DFT results

Within r2SCAN meta-GGA, VCrIr$_3$ [P$\bar{1}$] is found to have a V/N of 13.7 Å^3/atom.

Ba$_4$RhAsI$_2$ [P2/m] was studied in r2SCAN+rVV10, where its V/N equals 39.1 Å^3/atom.

Within r2SCAN meta-GGA, Mg$_3$Cu$_2$ [R$\bar{3}$] is found to have a V/N of 17.4 Å^3/atom.

Within r2SCAN+rVV10, RbIrSe$_2$ [P$\bar{3}$m1] is found to have a V/N of 24.0 Å^3/atom.

La$_2$B$_3$C$_2$ [Cmmm] was studied in r2SCAN meta-GGA, where its V/N equals 14.1 Å^3/atom.

Within r2SCAN+rVV10, K$_3$PtP$_2$ [C2/c] is found to have a V/N of 28.4 Å^3/atom.

YNi$_5$As$_2$ [Immm] was studied in r2SCAN meta-GGA, where its V/N equals 13.9 Å^3/atom.

La3SbS2 [Immm] was studied in r2SCAN+rVV10, where its V/N equals 28.4 Å^3/atom.

Within r2SCAN+U, NaNpW$_2$O$_8$ [I$\bar{4}$] is found to have a V/N of 13.5 Å^3/atom.

TlCu$_2$SnF$_8$ [P$\bar{1}$] was studied in r2SCAN+U, where its V/N equals 16.0 Å^3/atom.

CaLaNi$_2$Ga$_4$ [Amm2] was studied in r2SCAN meta-GGA, where its V/N equals 18.8 Å^3/atom.

Within r2SCAN meta-GGA, Ba$_6$PtAu$_2$S [R3] is found to have a V/N of 41.8 Å^3/atom.

Y$_2$In$_3$Sn [Pmm2] was studied in r2SCAN meta-GGA, where its V/N equals 25.5 Å^3/atom.

VF3 [C2/c] was studied in r2SCAN+U, where its V/N equals 12.6 Å^3/atom. In experiments on VF3 (R-3c), the volume is 12.95 Å³/atom (diffraction).

Within r2SCAN meta-GGA, La3CF5 [C2/c] is found to have a V/N of 17.2 Å^3/atom.

Within r2SCAN meta-GGA, Na$_3$Rh$_2$NpS$_6$ [C2/m] is found to have a V/N of 19.2 Å^3/atom.

BaAl$_2$Sb$_2$ [R$\bar{3}$m] was studied in r2SCAN+rVV10, where its V/N equals 31.5 Å^3/atom.

C$_{13}$H$_{18}$ClNO$_2$S [P$\bar{1}$] was studied in r2SCAN+rVV10, where its V/N equals 9.0 Å^3/atom.

Within r2SCAN+U, PbMnNpO$_5$ [P$\bar{1}$] is found to have a V/N of 15.7 Å^3/atom.

Sr$_6$Bi$_3$P [P2$_1$/c] was studied in r2SCAN+rVV10, where its V/N equals 39.9 Å^3/atom.

Within r2SCAN meta-GGA, CaPt2Cu3 [P6/mmm] is found to have a V/N of 16.0 Å^3/atom.

copper diselenide (CuSe$_2$) [P6$_3$/mmc] was studied in r2SCAN meta-GGA, where its V/N equals 20.7 Å^3/atom. In experiments on CuSe2 (Pnnm), the volume is 19.43 Å³/atom (diffraction).

Mg12Pd5Ga2 [C2/m] was studied in r2SCAN meta-GGA, where its V/N equals 18.6 Å^3/atom.

Within r2SCAN+rVV10, C15H15Br2NO4 [P-1] is found to have a V/N of 10.7 Å^3/atom.

ZrFeSi$_2$ [Cmce] was studied in r2SCAN meta-GGA, where its V/N equals 14.4 Å^3/atom.

Sr$_3$Au$_4$Sb$_4$ [Immm] was studied in r2SCAN+rVV10, where its V/N equals 27.0 Å^3/atom.

Within r2SCAN meta-GGA, MgPdAs [F$\bar{4}$3m] is found to have a V/N of 18.3 Å^3/atom.

UFr4Se4 [I-42m] was studied in r2SCAN+rVV10, where its V/N equals 45.7 Å^3/atom.

Within r2SCAN meta-GGA, Na$_4$BeF$_6$ [Cc] is found to have a V/N of 13.7 Å^3/atom.

Sc$_2$MgHfAs$_4$ [P2/m] was studied in r2SCAN meta-GGA, where its V/N equals 20.4 Å^3/atom.

Ba$_3$CaBi$_6$Se$_{13}$ [P2$_1$/m] was studied in r2SCAN+rVV10, where its V/N equals 29.7 Å^3/atom.

Within r2SCAN meta-GGA, Zn$_2$InO$_2$(PO$_4$) [C2/c] is found to have a V/N of 11.6 Å^3/atom.